Computed values

| compound | symmetry | system | observed | theory | remark | result |
|---|---|---|---|---|---|---|
| CoNi6Cu | P4/mmm | +1.6% uniaxial strain along [001], other dimensions held | - | optB88-vdW | - | electronic density of states near the Fermi level (within about 0.2 eV) 1.191 states/eV per atom; degree of spin polarisation around EF -71.95 %; highest spin magnetic moment among all atomic sites 1.688 μ_B |
| cubic zinc monoselenide | - | - | bulk modulus = 64.7 GPa (zincblende, low-temperature limit) | PBEsol+U | - | K0 66 GPa |
| CrZrCN | R3m, rhombohedral | - | - | LDA | not the ground state | electronic density of states near the Fermi level (within about 0.2 eV) 0.635 states/eV per atom; mean magnitude of the group velocity on the Fermi surface 2.797 10⁵ m/s; degree of spin polarisation around EF 50.66 %; highest spin magnetic moment among all atomic sites 1.961 μ_B |
| TaNbW2S8 | Pm | - | - | r2SCAN | - | average S-site bond length (3 nearest neighbors) 2.422 Å |
| δ-hafnium(III) nitride | - | - | HfN (Fm-3m): plasma energy = 8.01 eV (film, 295 K, Drude-Lorentz fit to published optical spectra) | AM05 | - | electronic density of states near the Fermi level (within about 0.2 eV) 0.300 states/eV per atom; mean magnitude of the group velocity on the Fermi surface 11.07 10⁵ m/s; orientationally averaged unscreened plasma frequency 9.345 eV; direction-averaged resistivity scaling figure of merit (ρ0λ) 6.493 10⁻¹⁶ Ω m² |
| CdCuPb2O4 | I4mm, tetragonal | - | - | rVV10 | - | E_form -0.93 eV per atom |
| TiSiC2 | P3m1, trigonal | (0001) plane strained biaxially by +1.2% | - | PBE | - | min. optical phonon freq. at Γ (imag. as negative) 55.53 cm-1; orientationally averaged electronic relative permittivity εr,∞ 12.68; n_avg (long-wavelength limit, mean over directions) 3.560 |
| GaAl5P6 | P3m1, trigonal | - | - | PBEsol | - | calculated density 2.647 g/cc; mean NN distance 2.364 Å; cell length a 3.857 Å; unit-cell parameter c 19.02 Å; average P-site bond length (4 nearest neighbors) 2.367 Å |
| Li4CuCoO4 | P2/m, monoclinic | (001) plane strained biaxially by +1% | - | PBE | - | longest Co–neighbour distance in the first coordination sphere 1.905 Å; ε⊥ (normal to the (001) plane) -0.695 % |
| tungsten triselenide (WSe3) | P6/mmm, hexagonal | - | - | r2SCAN | - | V/N 32.2 Å³/atom |
| Ti3Co3GeSi2 | P-62m, hexagonal | under 6 GPa | - | PBE | - | electronic density of states near the Fermi level (within about 0.2 eV) 0.737 states/eV per atom |
| Al3B5N8 | P3m1, trigonal | under 2 GPa | - | r²SCAN+D3(BJ) | - | calculated band gap Eg 0.00 eV |
| MgZn4O5 | I-4m2, tetragonal | uniaxial strain ε = -0.75% along [001] | - | r2SCAN | - | energy relative to the unstrained structure 0.124 meV per atom; uniaxial normal stress (compression negative) -0.396 GPa |
| B1 argentous fluoride | - | - | - | SCAN | doubtful | electronic density of states near the Fermi level (within about 0.2 eV) 0.107 states/eV per atom |
| PtNiCo2 | C2/m, monoclinic | - | - | PET-OMat-S (machine-learned potential) | - | V/N 12.2 Å³/atom |
| AlB2-type titanium diboride | P6/mmm, hexagonal | under 16 GPa | TiB2 (P6/mmm) at ambient pressure: volume = 8.59 Å³/atom (diffraction) | r2SCAN | - | V/N 8.1 Å³/atom |
| Mo2S3Te | Imm2 | at 4 GPa | - | PBE+D3(BJ) | - | longest Te–neighbour distance in the first coordination sphere 2.687 Å; change in cell volume -6.378 % |
| In2GaAlO6 | R3, rhombohedral | - | - | PBE | - | E_form -1.94 eV per atom |
| LiCuS | P63/mmc, hexagonal | (0001) plane strained biaxially by +1% | - | PBE+D3 | - | harmonic average of the effective mass of holes over crystal directions 0.295 mₑ; energy relative to the unstrained structure 2.242 meV per atom; mean biaxial stress (tension positive) 2.441 GPa |
| TaNbC2 | P-6m2, hexagonal | - | - | PBE | - | V/N 13.2 Å³/atom |
| ZrCuPb2 | P4/nmm, tetragonal | - | - | PET-OMat-S (machine-learned potential) | - | K0 77 GPa |
| WMoN2 | Pmm2, orthorhombic | - | - | PBE | - | min. optical phonon freq. at Γ (imag. as negative) 97.35 cm-1 |
| TiTaSi2 | P-6m2, hexagonal | (010) plane strained biaxially by -3.6% | - | PET-OMAD-S (machine-learned potential) | - | V/N 15.2 Å³/atom |
| ScHf2Nb | Pmm2, orthorhombic | (001) plane strained biaxially by -1% | - | PBE | - | electronic density of states near the Fermi level (within about 0.2 eV) 0.965 states/eV per atom; mean magnitude of the group velocity on the Fermi surface 2.828 10⁵ m/s; energy relative to the unstrained structure 2.413 meV per atom; mean biaxial stress (tension positive) -1.699 GPa |
| InAl2N3 | P3m1 | -1% uniaxial strain along [1-100] | - | PBEsol | - | energy relative to the unstrained structure 0.941 meV per atom; uniaxial normal stress (compression negative) -2.346 GPa |
| rhombohedral barium metatitanate | R3m, rhombohedral | - | volume = 12.83 Å³/atom (diffraction) | rSCAN | - | V/N 13.1 Å³/atom |
| SnCdS2 | R-3m, rhombohedral | - | - | PBEsol | - | E_form -0.48 eV per atom |
| TaSnS3Se | - | isolated sheet, biaxial in-plane strain ε = -1% | - | r2SCAN | - | electron work function 5.37 eV |
| Al2TaNbO8 | Cm | -2.4% biaxial strain in the (010) plane | - | PBE | - | energy relative to the unstrained structure 16.81 meV per atom; mean biaxial stress (tension positive) -9.470 GPa |
| Mg2SnZnO4 | I4mm, tetragonal | under 4 GPa | - | PBEsol | - | electron band mass 0.31 mₑ |
| Ga4AlIn3As8 | R3m, rhombohedral | - | - | PBE | - | V/N 26.0 Å³/atom |
| GaSc2N3 | P3m1 | - | - | r²SCAN+rVV10 | - | calculated direct gap Eg,dir 2.433 eV |